Calculated properties

formula	symmetry	case	functional	remark	electron work function [eV]	experimental value
Ti4CuZn	-	slab model of the (110) surface, about 10 Å thick, with Au for the outermost Cu	DFT (r2SCAN)	doubtful: the cells may be in different spin or electronic states, so their differences needn't come from the stated change	4.02	-
orthorhombic dihafnium nitride (Hf2N)	Pnnm, no. 58	(001) facet, 4.8 Å film	LDA+SOC	-	3.75	-
(110)-oriented tetragonal Pd2GeSi surface	P4mm, no. 99	9.6 Å film	DFT (PBEsol)	-	4.74	-
(110)-oriented orthorhombic BaZnIn4 surface	Cmcm, no. 63	4.5 Å film	DFT (PBEsol)	-	3.43	-
(100)-oriented monoclinic V3Mo8 surface	C2/m, no. 12	14.1 Å film	DFT (PBEsol)	-	4.41	-
hexagonal titanium(IV) telluride (TiTe2)	P6_3mc, no. 186	free-standing 2D crystal, 1 layer	vdW-DF-cx	-	4.99	TiTe2 (1T-CdI2 type, P-3m1): work function = 5.5 eV ((001) face, very-low-energy electron diffraction)
(010)-oriented monoclinic Y6P5As surface	C2/m, no. 12	17.9 Å film	r2SCAN+SOC	-	3.80	-
(10-10)-oriented hexagonal Sc6PtTe2 surface	P-62m, no. 189	6.7 Å film	DFT (LDA)	-	2.81	-
(010)-oriented orthorhombic Zr6C2O surface	Pnnm, no. 58	11.3 Å film	DFT (PBEsol)	-	3.06	-
(100)-oriented monoclinic AuAsTe surface	C2/m, no. 12	11.5 Å film	DFT (r2SCAN)	-	4.47	-
Pt2Cu	Cmcm	(001) surface, 7.7 Å film	r2SCAN+SOC	-	5.30	-
HfTiMoCo	F-43m	(110) surface, 8.8 Å film	DFT (LDA)	-	4.10	-